{"formula": "Ge2Po2Te3", "sg": "R-3m", "xc": "r²SCAN+D4", "ρ_calc [g/cc]": 7.19, "decomposition energy ΔEd (compound minus competing phases) [meV atom⁻¹]": 98, "electronic density of states at the Fermi level N(EF) [per eV per atom]": 0.063}
{"formula": "Ag2MgAl2Se5", "sg": "P21", "xc": "r²SCAN+rVV10", "cell volume per atom [Å3/atom]": 24.8}
{"formula": "GaGeTe3", "sg": "R3m", "xc": "r²SCAN+D4", "ρ_calc [g/cc]": 5.79, "decomposition energy ΔEd (compound minus competing phases) [meV atom⁻¹]": 88, "electronic density of states at the Fermi level N(EF) [per eV per atom]": 0.48}
{"formula": "Sc4As3S", "sg": "Cmmm", "xc": "anisotropic Eliashberg theory in r²SCAN", "anisotropic Migdal–Eliashberg critical temperature Tc (r²SCAN, SOC-corrected where applicable) [K]": 0.0}
{"formula": "K3SrSi8", "sg": "P6/mmm", "xc": "r²SCAN", "width of the transparency window above the lowest plasmon [eV]": 0.51, "spectral width of the hyperbolic region [eV]": 0.72, "metric chroma (C*)": 38, "color coordinate L*": 46, "a* (redness/greenness)": 33, "CIE b*": -18}
{"formula": "Ga4AlAs5", "sg": "I-4", "xc": "r²SCAN with the gap of HSE06, with independent particles", "max. principal RI (λ = 1310 nm)": 3.24}
{"formula": "V3BN", "sg": "Pnma", "xc": "linear response in r²SCAN", "λ": 0.45}
{"formula": "(NH4)3CsGe4Br12", "sg": "R3", "xc": "DD-r²SCANH with spin-orbit coupling", "DD-r2SCANH minimum direct gap minus fundamental gap [eV]": 0.00}
{"formula": "Ca2NiS", "sg": "Cmcm", "xc": "r²SCAN", "cell volume per atom [Å3/atom]": 23.1}
{"formula": "PbPt2O6", "sg": "Pbcn", "case": "temperature: 300, grain: 50", "xc": "Boltzmann equation in PET-MAD, on a structure that the potential relaxed and DFT didn't", "off-diagonal share of the lattice thermal conductivity at 300 K in an MLIP-based BTE calculation [%]": 3.42, "proportion of heat-carrying phonon scattering due to 4-phonon interactions at 300 K (Peierls-Boltzmann equation, machine-learning force field) [%]": 4.0, "Λ at κ_cum/κL = 0.5 (MLP-based phonon BTE, 300 K) [nm]": 71.1, "phonon thermal conductivity along a at 300 K from the BTE with MLIP force constants [W/m-K]": 9.73, "κL along b at 300 K (BTE, MLIP) [W/m-K]": 9.48, "lattice thermal conductivity along [001] at 300 K obtained by solving the BTE with MLIP force constants [W/m-K]": 10.82}
{"formula": "MgB2", "sg": "I41/amd", "xc": "isotropic Eliashberg theory in r²SCAN", "isotropic Eliashberg Tc [K]": 0.4, "experimental value": "MgB2 (P6/mmm): superconducting temperature = 39 K (natural boron isotope mixture)"}
{"formula": "Rb2FeGeO4", "sg": "I-4", "xc": "r²SCAN+U", "bulk modulus [GPa]": 63}
{"formula": "Y5ZnSe4", "sg": "I4/m", "xc": "r²SCAN, with independent particles", "thin-film extinction coefficient (k) at λ = 365 nm": 1.08, "refractive index n of the film at 365 nm": 1.86}
{"formula": "rocksalt yttrium monosulphide", "sg": "Fm-3m", "case": "spin-orbit: if heavy", "xc": "anisotropic Eliashberg theory in r²SCAN", "anisotropic Migdal–Eliashberg critical temperature Tc (r²SCAN, SOC-corrected where applicable) [K]": 4.9}
{"formula": "K3BaPr4CuSeS8", "sg": "Pmm2", "xc": "r²SCAN+rVV10", "ρ_calc [g/cc]": 3.91, "decomposition energy ΔEd (compound minus competing phases) [meV atom⁻¹]": 72}
{"formula": "TlCu2VTe4", "sg": "Cc", "xc": "r²SCAN+rVV10", "ρ_calc [g/cc]": 6.48, "cohesive energy Ec [eV per atom]": 3.47}
{"formula": "half-Heusler HfCoSb", "sg": "F-43m", "xc": "r²SCAN", "cell volume per atom [Å3/atom]": 18.3}
{"formula": "NH4In4IBr4", "sg": "Cm", "xc": "r²SCAN", "r2SCAN-calculated ε_inf": 6.03}
{"formula": "Zr4Zn2O", "sg": "C2/m", "xc": "anisotropic Eliashberg theory in r²SCAN", "anisotropic Migdal–Eliashberg critical temperature Tc (r²SCAN, SOC-corrected where applicable) [K]": 6.6}
{"formula": "Y2AgGe3", "sg": "P-6m2", "xc": "r²SCAN", "ΔEf [eV per atom]": -0.59}
{"formula": "alpha-tin(II) selenide", "xc": "HSE06", "computed lowest direct bandgap [eV]": 1.52, "experimental value": "smallest direct gap = 1.07 eV (orthorhombic (GeS-type, Pnma), single crystal, 20 K, photoreflectance)"}
{"formula": "Mg5SiSb", "sg": "P4/mmm", "xc": "r²SCAN", "bulk modulus [GPa]": 47}
{"formula": "LiGa3N3H", "sg": "P3m1", "case": "temperature: 300", "xc": "r²SCAN", "r2SCAN BTE lattice thermal conductivity along c at 300 K [W/m-K]": 4.29}
{"formula": "BeGa2O4", "sg": "Pnma", "xc": "r²SCAN", "cell volume per atom [Å3/atom]": 9.4}